Computed values

orthorhombic BaMnO₂ (#63) was studied in PBEsol, where its lowest ω_opt(Γ) (< 0 if imaginary) equals 67.92 1/cm. TaRu2RhAl2 (P4mm) was studied in optB88-vdW, where its electronic DOS in a window of about ±0.2 eV centered on the Fermi energy equals 0.498 states/eV per atom. Within PET-MAD-S 1.6 (machine-learned potential), tetragonal LaAgF₄ (#123) is found to have a lowest ω_opt(Γ) (< 0 if imaginary) of 78.32 1/cm. monoclinic Ba₂La₂O₂SeS₂ (#12) was studied in HSE06, where its computed VBM–CBM gap equals 3.13 eV. In the lab, BP (F-43m) shows a formation enthalpy of -115 kJ/mol (give or take 0.024, from β-rhombohedral boron and white phosphorus, at 298 K, by fluorine combustion calorimetry). hexagonal boron monophosphide (#194) was studied in LDA, where its formation energy from the elements equals 0.71 eV/atom. orthorhombic Si₃C (#31) (-1.5% biaxial (100) strain at constant perpendicular cell length) was studied in MS-B86bl, where its electronic DOS in a window of about ±0.2 eV centered on the Fermi energy equals 0.057 states/eV per atom, its E_strain equals 8.079 meV per atom and its average in-plane normal stress (+ tensile, − compressive) equals -5.870 GPa. Within rVV10, 1T-SiTe2 (P-3m1) (+2% uniaxial strain along [11-20], other dimensions held) (remark: without LO-TO splitting) is found to have an ω_max(Γ) of 268 1/cm. Within r2SCAN, tetragonal LaBi₂O₄Br (#123) is found to have a unit-cell parameter a of 3.974 Å, a cell parameter along the c axis of 9.404 Å, a mass density of 7.835 g/cm³, an average nearest-neighbor distance of 2.442 Å, a shortest Bi–neighbor distance in the first coordination shell of 2.252 Å and a largest Bi–ligand distance in the first coordination shell of 2.252 Å. As measured, BeO (P63mc) has a volume of 6.90 Å³/atom (diffraction). Within r2SCAN, tetragonal beryllium monoxide (#87) is found to have a cell volume per atom of 8.0 A^3/atom. CaCdHf2O6 (Imm2) was studied in PBEsol, where its static relative permittivity equals 36.1. Within mBJ, Y4GaN5 (Immm) (on the lattice of Sc4GaN5) is found to have a computed VBM–CBM gap of 1.14 eV. Experiment gives TiO2 (P42/mnm) a highest zone-centre phonon of 828 cm⁻¹ (300 K, polarised Raman). Within rigid-ion Morse (force field), ramsdellite titanium(IV) oxide (remark: without LO-TO splitting) is found to have an ω_max(Γ) of 875 1/cm. Within r2SCAN, SrPdSb (P-6m2) (+3% uniaxial strain along [1-100], other dimensions held) is found to have a lowest ω_opt(Γ) (< 0 if imaginary) of 90.05 1/cm. Within PET-OMat-S (machine-learned potential), trigonal GeSi₄C₄Sn (#156) is found to have a G_Hill of 56.47 GPa, an E_VRH of 149.1 GPa, an elastic tensor component C11 of 200.4 GPa, an elastic tensor component C12 of 95.11 GPa, an elastic tensor component C13 of 105.3 GPa and an elastic tensor component C33 of 239.6 GPa. Within PET-OMat-S (machine-learned potential), monoclinic Ca₂Ag₃Ga (#8) is found to have a bulk elastic modulus of 48 GPa. When unstrained Cu2ZnSnSe4 (tetragonal (kesterite or stannite), I-4) is measured, the band gap is 0.93 eV (300 K, spectroscopic ellipsometry). kesterite copper zinc tin selenide (#82) (-3% uniaxial strain parallel to [001]) was studied in PBEsol+D3(BJ), where its computed VBM–CBM gap equals 0.00 eV. hexagonal VIrPd (#194) (constrained to the VIrCo lattice) was studied in LDA, where its electronic DOS in a window of about ±0.2 eV centered on the Fermi energy equals 0.942 states/eV per atom. orthorhombic Cd₃STe₂ (#44) was studied in PBEsol+D4+SOC (remark: without LO-TO splitting), where its ω_max(Γ) equals 273 1/cm. Within HSE06+D3(BJ), Hf2NbSe6 (R-3) is found to have an electronic DOS in a window of about ±0.4 eV centered on the Fermi energy of 0.341 states/eV per atom. Within r2SCAN, monoclinic Ba₂N₂Br (#15) (remark: without LO-TO splitting) is found to have an ω_max(Γ) of 1288 1/cm. When Li3Tl (Fm-3m) at ambient pressure is measured, a = 6.671 Å (diffraction). cubic Li₃Tl (#225) (1.5 GPa) was studied in r2SCAN, where its unit-cell parameter a equals 6.523 Å, its mass density equals 5.390 g/cm³, its average nearest-neighbor distance equals 2.824 Å, its shortest Tl–neighbor distance in the first coordination shell equals 2.824 Å, its largest Tl–ligand distance in the first coordination shell equals 2.824 Å and its volume change equals -5.249 %. SrMg2N2 (P-3m1) (+2% biaxial strain in the (0001) plane) was studied in PBEsol, where its cell volume per atom equals 14.6 A^3/atom. Within r2SCAN, monoclinic Ta₃NbC₂ (#6) is found to have a λ of 0.199 and an electron mean free path (EMFP) at 300 K of 15.94 nm. orthorhombic iridium monoboride (#63) was studied in HSE06, where its computed VBM–CBM gap equals 0.00 eV.